In2GaAlS6 (Cm)
functional: HSE06@PBE
calculated E_gap: 2.0 eV

TiTaSi4 (F222, orthorhombic)
functional: DFT-LDA
density of states within about 0.2 eV of the Fermi energy: 0.255 states/eV per atom

Bi2TeI (R-3m, rhombohedral), +0.75% biaxial strain in the (0001) plane
functional: PBE+D3(BJ)
a: 4.428 angstrom
c-axis lattice parameter: 52.03 angstrom
ρ_calc: 7.583 g/cm^3
average nearest-neighbour interatomic distance: 3.113 angstrom
shortest I–neighbor distance in the first coordination shell: 3.283 angstrom
maximum first-shell bond length around iodine: 3.283 angstrom
experiment: unstrained Bi2TeI (R-3m): a = 4.38 Å (XRD)

Ga2AsBi (P-4m2, tetragonal), -0.75% biaxial strain in the (110) plane
functional: DFT (PBE)
mean atomic volume: 28 A^3/atom

Mg3Cu2O5 (I4/mmm, tetragonal)
functional: revPBE
density of states within about 0.2 eV of the Fermi energy: 0.269 states/eV per atom

Ru2AsS (Pmm2)
functional: MACE-MPA-0 (machine-learned potential)
remark: doubtful: it relaxed to a cell whose proportions differ from the given one's by over 8%
mean atomic volume: 15 A^3/atom

cesium hexabromoselenate(IV) (Fm-3m, cubic), +2.4% uniaxial strain along [111]
functional: PBE+D3
E_strained − E_unstrained: 1.309 meV/atom
uniaxial stress σ (positive in tension): 0.466 GPa

AlPb2NbO6 (Amm2), Amm2 order with 67% unlike pairs
functional: SevenNet-0+D3(BJ) (machine-learned potential)
mean atomic volume: 13 A^3/atom

InSbSe2 (I4/mcm, tetragonal)
functional: MACE-MPA-0 (machine-learned potential)
mean atomic volume: 30 A^3/atom

Ga2AlPAs2 (I-4m2, tetragonal)
functional: PBE+D4
calculated E_gap: 1.3 eV

IrCo2 (P-3m1, trigonal), +1.6% biaxial strain in the (0001) plane, other dimensions held
functional: DFT (PBEsol)
calculated E_gap: 0.0 eV

Sn2Ge2SSe2Te (Pm), at 4.5 GPa
functional: HSE06@PBE
remark: doubtful: the step to a band edge, which was taken from another method's bands, may not hold here
calculated smallest direct gap: 0.544 eV

mercury(II) selenide (P3_221, trigonal)
functional: PW91
mh* (harmonic average over directions): 2.473 m₀
experiment: HgSe (zinc blende, F-43m): hole mass 0.78 m_e (single value)

thallium pyrovanadate (P-3m1, trigonal), +2% uniaxial strain along [1-100], other dimensions held
functional: DFT (PBE)
mh* (harmonic average over directions): 0.726 m₀
E_strained − E_unstrained: 0.873 meV/atom
uniaxial stress σ (positive in tension): 0.668 GPa

CrOsO6 (P4/mbm, tetragonal), +1% biaxial strain in the (001) plane
functional: DFT (r2SCAN)
mean atomic volume: 12 A^3/atom

Hf3ZrO8 (P1, triclinic), -1.5% biaxial strain in the (001) plane
functional: DFT (r2SCAN)
maximum first-shell bond length around hafnium: 2.222 angstrom
strain component in the direction normal to (001): 1.012 %

wurtzite AlN (P63mc), -2.4% biaxial strain in the (0001) plane, other dimensions held
functional: AM05
calculated smallest direct gap: 4.825 eV
experiment: unstrained AlN (wurtzite, P63mc): band gap 6.23 eV

MnFeNi2 (Pmmm, orthorhombic), +2.4% biaxial strain in the (001) plane, other dimensions held
functional: MEAM (force field)
remark: not the ground state
E_strained − E_unstrained: 15.63 meV/atom
mean in-plane normal stress in the tension-positive convention: 8.455 GPa

nickel
functional: revPBE
mean atomic volume: 11 A^3/atom
experiment: volume 10.94 Å³/atom (293 K, diffraction)

Ti2VS4Se2 (P3m1, trigonal), -3% biaxial strain in the (0001) plane
functional: PBE+D3(BJ)
density of states within about 0.2 eV of the Fermi energy: 0.404 states/eV per atom
spin polarisation near the Fermi level: 0.27 %
largest atomic spin magnetic moment: 0.596 μB
mean in-plane normal stress in the tension-positive convention: -4.110 GPa

CuBiNF (P3m1, trigonal), on the lattice of CuInNF
functional: DFT (r2SCAN)
average nearest-neighbour interatomic distance: 2.050 angstrom
⟨d⟩ from the Bi site to its 4 NNs: 2.367 angstrom

VNiSi (F-43m, cubic)
functional: DFT (PBEsol)
ΘD (elastic): 526.4 K

magnesium monoxide, +1.6% biaxial strain in the (111) plane
functional: GLLB-SC
calculated E_gap: 7.6 eV
experiment: unstrained MgO (rock-salt, Fm-3m): band gap 8.0 eV (approximate value)

SbPbBiO6 (P312, trigonal)
functional: MACE-MPA-0 (machine-learned potential)
stiffness matrix element C44: 33.43 GPa
Poisson's ratio (Voigt–Reuss–Hill average): 0.300
polycrystalline longitudinal elastic wave velocity vl: 4.212 km/s
polycrystalline transverse sound velocity: 2.251 km/s
ΘD (elastic): 296.6 K

Cd2Zn6S5Se3 (P3m1, trigonal)
functional: MACE-MPA-0 (machine-learned potential)
wavenumber of the lowest-lying optical phonon at the Brillouin zone centre (negative if imaginary): 18.63 1/cm

Bi3SbTe6, sheet, +2.4% uniaxial strain along a shortest lattice vector
functional: DFT (PBE)
E_vac − E_CBM: 4.6 eV

Al2ScLuO6 (P3m1, trigonal)
functional: SevenNet-l3i5 (machine-learned potential)
wavenumber of the lowest-lying optical phonon at the Brillouin zone centre (negative if imaginary): 42.65 1/cm

W2Mo2S7Se (Pm, monoclinic), -3% uniaxial strain along [010]
functional: GFN1-xTB (tight binding)
mean atomic volume: 17 A^3/atom

AgCu3In2 (Amm2), +2.4% biaxial strain in the (001) plane
functional: DFT (PBEsol)
mean atomic volume: 16 A^3/atom

manganese(II) tantalate (P4_2/mnm, tetragonal)
functional: DFT (PBEsol)
remark: doubtful
mh* (harmonic average over directions): 1.601 m₀

Ruddlesden-Popper Sr2ZrO4 (I4/mmm)
functional: BLYP
remark: doubtful
electron effective mass m*: 0.56 m₀

α-quartz SiO2 (P3221), +3% biaxial strain in the (0001) plane, other dimensions held
functional: r2SCAN+D3(BJ)-ATM
E_strained − E_unstrained: 6.507 meV/atom
mean in-plane normal stress in the tension-positive convention: 2.594 GPa